When Ga on Sn's site in orthorhombic ZnSnN2 [Pna21] is calculated with a hydrogen-like model (on r2SCAN's band mass) (remark: a hydrogen-like estimate), the defect's acceptor level, above the valence-band top is 0.05 eV and the defect's deepest level, from the nearer band edge is 0.05 eV.
When tetragonal SrLa4ON4 [I4/m] is calculated with hybrid DFT (HSE06), the theoretical band gap is 1.4 eV.
When tetragonal BeGa2GeN4 [I-42m] is calculated with DFT (r2SCAN), the shear modulus is 129 GPa and the Young's modulus is 317 GPa.
When MgSiAsP [I212121] is calculated with r2SCAN+rVV10, the net magnetic moment is 0.0 μB/atom.
We ran DFT (r2SCAN) on tetragonal SrCuF4 [I4/mcm] and found that its largest atomic moment is 0.76 μB, its magnetisation is 0.00 T and its lead of parallel spins over the best other order is -1 meV per magnetic atom.
We ran DFT (r2SCAN) on ZrMoN2 [Pnma] and found that its bulk modulus is 292 GPa.
We ran hybrid DFT (HSE06) on orthorhombic InS [Pnnm] and found that its theoretical least direct gap is 2.55 eV. Experimentally, it has a smallest direct gap of 2.44 eV (single crystal, 300 K, optical measurements).
When a neutral vacancy on the C sublattice (V_C) in rhombohedral TiNbC2 [R-3m] is calculated with DFT (r2SCAN), the change of the net moment by a vacancy is 0.00 μB.
When rhombohedral TlPrTe2 [R-3m] is calculated with hybrid DFT (HSE06) (remark: without spin-orbit coupling), the complexity factor of the holes in HSE06 is 0.9, the hole mass in HSE06, in the lightest direction is 0.18 mₑ, the hole mass in HSE06, in the heaviest direction is 0.23 mₑ, the least vertical distance from the holes' band to the next, near its edge, in HSE06 is 1.00 eV, the assured complexity factor of the holes in HSE06 is 0.9 and the assured density-of-states mass of the holes in HSE06 is 0.20 mₑ.
We ran a fit to the RPA's screening (on r2SCAN's bands) on orthorhombic BaGaF5 [P212121] and found that its inverse range of the screening is 1.45 Å⁻¹.
When the (112) surface of PrCu2Ge2 [I4/mmm] is calculated with the study of adsorption in HSE06 (starting from r2SCAN's structures), the adsorption energy of COOH by HSE06 is -1.24 eV, the adsorption energy of HCOO by HSE06 is -2.20 eV and the adsorption energy of COOH less that of HCOO by HSE06 is 0.957 eV.
When monoclinic BiCd2AlO6 [P21/c] is calculated with r2SCAN+rVV10, the volume is 11 Å³/atom.
When the (100) surface of Sc3AsTe [P21/m] is calculated with r2SCAN+rVV10, the work function is 2.8 eV.
We ran HSE06 with spin-orbit coupling where it matters, over all directions on monoclinic HoTaO4 [P2/c] (remark: without spin-orbit coupling) and found that its mean electron effective mass is 1.81 m_e.
When monoclinic HgC4N2H14Br4 [P21/c] is calculated with r2SCAN+D4, the net magnetic moment is 0.0 μB/atom.
We ran DFT (r2SCAN) on a neutral vacancy on the O sublattice (V_O) in monoclinic Ba2Ru3O8 [C2/m] (O-rich growth conditions) and found that its formation energy is 3.3 eV.
We ran derived from HSE06, and from the study of doping limits (r2SCAN, against HSE06's band edges) on rhombohedral Al4C3 and found that its span between the two doping limits is 2.21 eV.
When orthorhombic Th2Zr3Ge4 [Pnma] is calculated with DFT (r2SCAN), the bulk modulus is 115 GPa.
When a native Si interstitial (Si_i) in C49 HfSi2 is calculated with DFT (r2SCAN), the binding energy of one added Si atom is -3.68 eV, the volume that one added Si atom takes up is 14.5 Å³ and the change of the cell's net moment with one Si atom added is 0.00 μB.
When the (010) surface of Sc2Cu2Si3 [Cmcm] is calculated with DFT (r2SCAN), the surface energy is 1.5 J/m2.
We ran the study of a defect (r2SCAN, against HSE06's band edges) on a native Mg interstitial (Mg_i) in corundum-type Mg4Nb2O9 and found that its defect's formation energy in mid-gap, under the growth that favours it is -0.73 eV and its interstitial's formation energy in mid-gap, from its element is -2.71 eV.
We ran DFT (r2SCAN) on ZrTaBe4 [P6/mmm] and found that its formation energy is -0.2 eV/atom.
When a (110)-oriented surface of monoclinic AgSn2Se3 [C2/m] is calculated with r2SCAN+rVV10, the surface energy is 0.5 J/m2.
We ran the study of a defect (r2SCAN, along one configuration coordinate) on Na on Ba's site in BaTi4(PO4)6 [R-3] and found that its width of the defect's emission band at half its height, at 300 K is 0.77 eV and its defect's Huang-Rhys factor is 14.9.
We ran DFT (r2SCAN) on a (0001)-oriented surface of rhombohedral Ni3TeO6 [R3] and found that its surface energy is 0.9 J/m2.
When lithiowodginite (LiTa3O8) is calculated with hybrid DFT (HSE06), the theoretical least direct gap is 5.08 eV and the theoretical band gap with spin-orbit coupling is 4.96 eV.
We ran DFT (r2SCAN) on a neutral vacancy on the Mn sublattice (V_Mn) in tetragonal MnPt5In [P4/mmm] (Mn-rich growth conditions) and found that its formation energy is 2.8 eV.
When tetragonal Gd4Te7 [P-4m2] is calculated with DFT (r2SCAN) (remark: the magnetic order is undecided), the net magnetic moment is 2.6 μB/atom.
We ran DFT (r2SCAN) on tetragonal Fe6CoAl [P4/mmm] and found that its net magnetic moment is 2.2 μB/atom.
When K3Tl(TeO3)2 [P-3] is calculated with r2SCAN+rVV10, the formation energy is -1.5 eV/atom.
We ran DFT (r2SCAN) on a neutral O vacancy in Dy2O3 [Ia-3] (O-rich) and found that its formation energy is 7.1 eV.
We ran DFT (r2SCAN) on orthorhombic LiNdTi2O6 [Pmc21] and found that its electronic permittivity by r2SCAN is 5.15.